First-principles data

We ran r2SCAN+D4 on Bi on the Si site in SiS2 (P21/c) (substituted fraction x = 1/12) and found that its net spin moment of the cell is 1 μB and its largest spin moment on one atom is 0.214 μB. When Pt on the Pd site in HfPd2Te6 (P-3m1) (substituted fraction x = 1/8) is calculated with TM (remark: doubtful: it includes the strain energy of another functional's geometry), the substitution energy is -0.22 eV. When Ir substituting for Si in fluorite-type CoSi2 (Fm-3m) (1 in 32) is calculated with PET-MAD-S 1.6 (machine-learned potential), the substitution energy is 0.67 eV. When a (110) slab of ScPt2In (t ≈ 9 Å, outermost In atoms replaced with Al) is calculated with MS0, the work function is 4.22 eV. When a neutral Ga vacancy in In3GaSe4 (R3m) (32-atom cell, from the pure elements) is calculated with HSE06+D3(BJ) (remark: doubtful: it includes the strain energy of another functional's geometry), the defect formation energy is 2.86 eV. We ran WC on Cd on the Al site in Ni7Al (Fm-3m) (substituted fraction x = 1/4) and found that its density of states within about 0.4 eV of the Fermi level is 1.311 states/eV per atom, its spin polarisation near the Fermi level is -38.95 %, its net spin moment of the cell is 11.04 μB and its largest spin moment on one atom is 0.482 μB. When quartz-type GeO2 is calculated with DFT-r2SCAN, the volume is 13.6 Å³/atom. In experiments on GeO2 (P3121), the volume is 13.54 Å³/atom (298 K, diffraction). We ran rev-vdW-DF2 on the (010) surface of Ti4W (P21/m) (4.6 Å film) and found that its work function is 4.41 eV. We ran vdW-DF-cx on an atomically thin sheet of Pb5S2I6 (C2/m) (thickness of 3 layers) and found that its ionization energy is 5.83 eV. When the (11-20) surface of CdHgSSe (P3m1) (6.4 Å film) is calculated with DFT-r2SCAN, the surface energy is 0.29 J/m2. We ran DFT-HSE06 on Ag on the Mg site in MgSc2Ni (P4/mmm) (substituted fraction x = 1/8) and found that its substitution energy is -0.22 eV. When Cu on the Pd site (5-fold site) in La2Pd3InSi4 (P-4m2) (substituted fraction x = 1/12) is calculated with DFT-r2SCAN, the density of states within about 0.4 eV of the Fermi level is 0.314 states/eV per atom. When Ti on the vanadium site in NiV2S4 (P-1) (substituted fraction x = 1/10) is calculated with HISS, the density of states within about 0.4 eV of the Fermi level is 0.142 states/eV per atom. When Rb2PdI6(101) (I4/m) (slab thickness = 19.0 Å) is calculated with LAK, the ionization energy is 5.77 eV. When Cu on the Fe site in FeIr3 (Pm-3m) (substituted fraction x = 1/8) is calculated with WC, the density of states within about 0.4 eV of the Fermi level is 1.272 states/eV per atom, the spin polarisation near the Fermi level is 20.68 %, the net spin moment of the cell is 18.31 μB and the largest spin moment on one atom is 2.444 μB. When a neutral Ti interstitial in cubic Rb2TiF6 (36-atom supercell, referenced to the pure elements) is calculated with SevenNet-0 (machine-learned potential), the defect formation energy is 1.27 eV.